Within r²SCAN, ordered GeSe0.75S0.25 [Pmn21] is found to have a cell volume per atom of 23.0 Å^3/atom. B3 AlSb was studied in HSEsol, where its cell volume per atom equals 28.8 Å^3/atom. In the lab, it shows a volume of 28.86 Å³/atom (diffraction). Within r²SCAN, GaNaO2 [R-3m] is found to have a cell volume per atom of 10.2 Å^3/atom. Experimentally, GaNaO2 (Pna21) has a volume of 13.12 Å³/atom (diffraction). Within r²SCAN, Ni2NaO4 [Pc] is found to have a cell volume per atom of 10.9 Å^3/atom. HfNi4As2 [P42/mnm] was studied in r²SCAN, where its cell volume per atom equals 13.0 Å^3/atom. TbAs3Se6 [P21/m] was studied in r2SCAN+rVV10, where its cell volume per atom equals 24.9 Å^3/atom. Mo3Pr2O12 [C2/c] was studied in HSE, where its cell volume per atom equals 15.0 Å^3/atom. Rb2BaNb2O7 [C2/m] was studied in r²SCAN, where its cell volume per atom equals 15.5 Å^3/atom. Within r2SCAN+rVV10, Au2NiLa5 [Pbam] is found to have a cell volume per atom of 28.8 Å^3/atom. LaAu5Cd [I-4m2] was studied in r²SCAN, where its cell volume per atom equals 20.5 Å^3/atom. Pt3LuB [P4mm] was studied in r²SCAN, where its cell volume per atom equals 15.5 Å^3/atom. PuSi [Pnma] was studied in r²SCAN, where its cell volume per atom equals 22.4 Å^3/atom. When PuSi (Pnma) is measured, the volume is 21.85 Å³/atom (diffraction). Within r2SCAN+D4, ZrCl [R-3m] is found to have a cell volume per atom of 23.0 Å^3/atom. Experiment gives it a volume of 22.37 Å³/atom (diffraction). HfTiN [P3m1] was studied in r²SCAN, where its cell volume per atom equals 14.0 Å^3/atom. VUCsO6 [P21/c] was studied in r2SCAN+rVV10, where its cell volume per atom equals 17.1 Å^3/atom. Experiment gives it a volume of 17.35 Å³/atom (diffraction). Li2MnZr6Cl15 [I4/mmm] was studied in r2SCAN+rVV10, where its cell volume per atom equals 22.8 Å^3/atom. InScTe3 [R3m] was studied in rev-vdW-DF2, where its cell volume per atom equals 33.4 Å^3/atom. Ag2HgSnTe3S [Cm] was studied in HSE06+D3, where its cell volume per atom equals 29.6 Å^3/atom. Pt7Ge [Fm-3m] was studied in r²SCAN, where its cell volume per atom equals 15.3 Å^3/atom. Within r²SCAN, CoHo6Sb2 [P-62m] is found to have a cell volume per atom of 26.3 Å^3/atom. InAl7Ti8N16 [P-1] (no spin) was studied in r²SCAN, where its cell volume per atom equals 9.2 Å^3/atom. Within r²SCAN, PdGdRbO3 [C2/m] is found to have a cell volume per atom of 15.9 Å^3/atom. Within r²SCAN, SrAl2Sb2O7 [R32] is found to have a cell volume per atom of 16.1 Å^3/atom. SnGaInO5 [P2/m] was studied in r²SCAN, where its cell volume per atom equals 12.8 Å^3/atom.